First-principles data

GaNdSrO4 (Pna2_1, No. 33) was studied in rev-vdW-DF2, where its cell volume per atom equals 13.3 Å³/atom. Within DFT-r2SCAN, Ta7EuO19 (P6_322, No. 182) is found to have a cell volume per atom of 12.5 Å³/atom. Within DFT-r2SCAN, AlSc3Ca3Si2 (Fmmm, No. 69) is found to have a cell volume per atom of 25.7 Å³/atom. Within r²SCAN+rVV10, Sm5Sr16K3SbAsS22 (Cm, No. 8) is found to have a cell volume per atom of 27.3 Å³/atom. tephroite (dimanganese silicate) was studied in r²SCAN+U, where its cell volume per atom equals 11.6 Å³/atom. In the lab, it shows a volume of 11.62 Å³/atom (diffraction). kesterite-type copper zinc silicon selenide was studied in DFT-r2SCAN, where its cell volume per atom equals 21.1 Å³/atom. Within r²SCANh, Ca15GaBO48Se15 (P1, No. 1) is found to have a cell volume per atom of 13.9 Å³/atom. CsCl-type WTa was studied in DFT-r2SCAN, where its cell volume per atom equals 16.8 Å³/atom. Within DFT-r2SCAN, Sn8Ti3GeO16 (C222, No. 21) is found to have a cell volume per atom of 15.2 Å³/atom. PdSrBN (P4/nmm, No. 129) was studied in DFT-r2SCAN, where its cell volume per atom equals 14.8 Å³/atom. InHg3As3Se9 (I222, No. 23) was studied in r²SCAN+rVV10, where its cell volume per atom equals 30.6 Å³/atom. NiY4Te3 (P2/c, No. 13) was studied in DFT-r2SCAN, where its cell volume per atom equals 28.3 Å³/atom.